First-principles data

When V4AgAuS8 (space group Cm) (at 4.5 GPa) is calculated with HLE17, the density of states within about 0.4 eV of the Fermi energy is 0.627 states/eV per atom.

We ran r2SCAN on Sc2OsPd (space group #123) (lattice parameters set to Sc2OsNi values) and found that its C33 is 289.4 GPa, its C44 is 72.10 GPa, its VRH Poisson's ratio is 0.315, its polycrystalline longitudinal sound velocity is 5.410 km s⁻¹, its polycrystalline transverse sound velocity is 2.809 km s⁻¹ and its Debye temperature from elastic constants is 371.0 K.

When CaSnCd2O4 (space group #39) is calculated with LDA (remark: doubtful: it includes the strain energy of another functional's geometry), the enthalpy of formation is -1.84 eV per atom.

When SrAg3Al2 (space group #191) is calculated with AM05, the atomic volume is 20.2 A^3/atom.

We ran MS1 on NaAgGaBO4 (space group #82) and found that its calculated bandgap energy is 1.65 eV.

When ordered Hf2Te0.5S0.5 (space group #187) (50% unlike-species pairs, P-6m2 ordering) is calculated with r2SCAN, the ρ is 11.23 g/cm³, the average distance from each atom to its closest neighbor is 2.767 Å, the a-axis lattice constant is 6.958 Å and the lattice parameter c is 12.32 Å.

We ran AM05 on KHCl2 (space group #166) (lattice parameters set to KHBr2 values) and found that its Voigt–Reuss–Hill shear modulus is 2.36 GPa, its E_VRH is 5.70 GPa, its C11 is 5.88 GPa, its C12 is 1.40 GPa and its C13 is 0.63 GPa.

When CsCdCoH6 (space group P312) is calculated with PBEsol (remark: doubtful), the harmonic mean of the directional hole effective masses is 8.264 m₀.

When LaCoZn3 (space group #221) is calculated with SevenNet-l3i5 (machine-learned potential), the lowest zone-center optical phonon frequency (negative if imaginary) is -65.08 cm⁻¹.

We ran rVV10 on Ge2H6O2S (space group #63) (remark: doubtful) and found that its harmonic mean of the directional hole effective masses is 1.183 m₀.

In experiments on unstrained TaCo3 (Pm-3m), the volume is 12.36 Å³/atom (diffraction). When L12 TaCo3 (space group #221) (uniaxial strain ε = +3% along [111]) is calculated with PET-OMAD-S (machine-learned potential), the atomic volume is 11.8 A^3/atom.

We ran LDA (VWN) on MoReTe4 (space group #187) and found that its density of states within about 0.2 eV of the Fermi energy is 0.603 states/eV per atom.